B7N4P3 (I-4m2), 4.5 GPa by GFN1-xTB (tight binding) => volume 8.1 Å³ per atom
AlPGeS (P3m1) by r2SCAN+rVV10 => volume 22.0 Å³ per atom
Mo6AlSn (Pm-3) by DFT-PBEsol => volume 15.6 Å³ per atom
tetragonal SrHfO3, (110) plane strained biaxially by -1.5% by DFT-PBEsol => volume 13.2 Å³ per atom
SnAsSe (Pnna) by r2SCAN+D3(BJ) => volume 29.2 Å³ per atom
TiZnGe (P-6m2) by HSEsol => volume 14.7 Å³ per atom
KNa2BN2 (I4/mmm) by DFT-PBEsol => volume 15.1 Å³ per atom
Ti2Pt2NiCuAl2 (P-4m2) by DFT-HSE06 => volume 14.1 Å³ per atom
ordered CdS0.25Te0.75 (Pmm2) by PET-MAD-S 1.6 (machine-learned potential) => volume 32.5 Å³ per atom
FrScO2 (P63/mmc) by r2SCAN+D3(BJ)-ATM => volume 16.8 Å³ per atom
RbAu3Te2 (P-3m1) by mBEEF (remark: doubtful: it relaxed to a cell whose proportions differ from the given one's by over 8%) => volume 37.1 Å³ per atom
CuGaSeTe (I212121) by DFT-r2SCAN => volume 24.5 Å³ per atom
MgV2S2O4 (C2/m) by DFT-r2SCAN => volume 15.9 Å³ per atom
YRh2B2C (I4/mmm) by MS2 => volume 12.2 Å³ per atom
monoclinic CaSi2O5 by SevenNet-l3i5 (machine-learned potential) => volume 10.4 Å³ per atom; vs measured: volume = 10.00 Å³/atom (diffraction)
rock-salt InN (Fm-3m) by DFT (LDA) => volume 12.1 Å³ per atom; vs measured: InN (P63mc): volume = 15.39 Å³/atom (diffraction)